- UAsS in P4/nmm: LDA calculated band gap 0.00 eV; vs experiment: band gap = 0 eV (a metal, no gap)
- SnS₂ in I4̄2d: HSE06 calculated band gap 3.00 eV; vs experiment: SnS2 (P-3m1): band gap = 2.34 eV (indirect absorption edge at 5-300 K)